We ran r²SCAN+rVV10 on La5CoAu2 (#55) and found that its formation energy is -0.47 eV per atom.
We ran r²SCAN+SOC on Y substituting for La in LaRh2PtB (P2/m) (1 in 6) (remark: doubtful: it includes the strain energy of another functional's geometry) and found that its substitution energy is -0.51 eV.
When In4PAs3 (Pmn21) is calculated with DFT-r2SCAN, the volume is 27.8 Å³ per atom.
When a (11-20)-oriented surface of YMn2Si (#160) (7.7 Å slab) is calculated with DFT-PBEsol (remark: doubtful), the mean distance to the nearest neighbour is 2.394 Å, the distance between the film's outermost nuclei is 6.082 Å and the shortest distance between two atoms is 2.162 Å.
We ran DFT-PBEsol on TaV2Fe3 (#123) and found that its density of states within about 0.2 eV of the Fermi level is 0.837 states/eV per atom, its shear modulus (Hill average) is 102.3 GPa, its Young's modulus (Hill average) is 270.8 GPa, its elastic constant C11 is 445.7 GPa, its elastic constant C12 is 159.4 GPa and its elastic constant C13 is 166.7 GPa.
We ran vdW-DF2 on a substitutional Pt impurity at the Sn site in ZrSnS2Se2 (#12) (substituted fraction x = 1/6) (remark: doubtful: it includes the strain energy of another functional's geometry) and found that its substitution energy is -0.14 eV.
We ran DFT-HSE06 on a (11-20)-oriented surface of Sc4HfAl2 (#166) (9.6 Å slab) and found that its density of states within about 0.2 eV of the Fermi level is 0.666 states/eV per atom.
We ran optB86b-vdW on a substitutional Na impurity at the Zn site in spinel zinc gallium oxide (substituted fraction x = 1/8) (remark: doubtful: the moment doesn't fit the electron count, so bands are partly filled on this k-mesh) and found that its net spin moment of the cell is 0.742 μB and its largest spin moment on one atom is 0.051 μB.
When a (100)-oriented surface of TiCo3 (#139) (5.3 Å slab) is calculated with MEAM (force field), the surface energy is 2.66 J/m².
We ran HSE06+D3(BJ) on Bi2Te2S (C2/m) and found that its calculated band gap is 0.79 eV. Measurements on Bi2Te2S (R-3m) find a band gap of 0.22 eV (polycrystal, from the Seebeck coefficient against temperature).
When Mg2Pd2Ag3Au9 (#5) is calculated with EAM (force field), the transverse speed of sound in a polycrystal is 1.419 km/s and the elastic Debye temperature is 185.8 K.
We ran DFT-r2SCAN on a substitutional Ta impurity at the Hf site (6-fold site) in Ti2Ni-type Hf2Rh (substituted fraction x = 1/16) and found that its substitution energy is 0.60 eV.
We ran DFT-PBEsol on a (100)-oriented surface of SrAu2ZnGa (#119) (12.9 Å slab) and found that its density of states within about 0.2 eV of the Fermi level is 0.460 states/eV per atom.
We ran N12 on Sc6ZnCd4Si (#38) (remark: doubtful: it includes the strain energy of another functional's geometry) and found that its energy of mixing from Sc6Zn5Si and Sc6Cd5Si in the Cmmm structure is 20.62 meV/atom.
When MnTa2S6 (C2/m) is calculated with DFT (LDA) (remark: doubtful: it includes the strain energy of another functional's geometry), the formation energy is -0.99 eV per atom.
We ran DFT-PBEsol on Au2In3 (#164) and found that its formation energy is -0.17 eV per atom.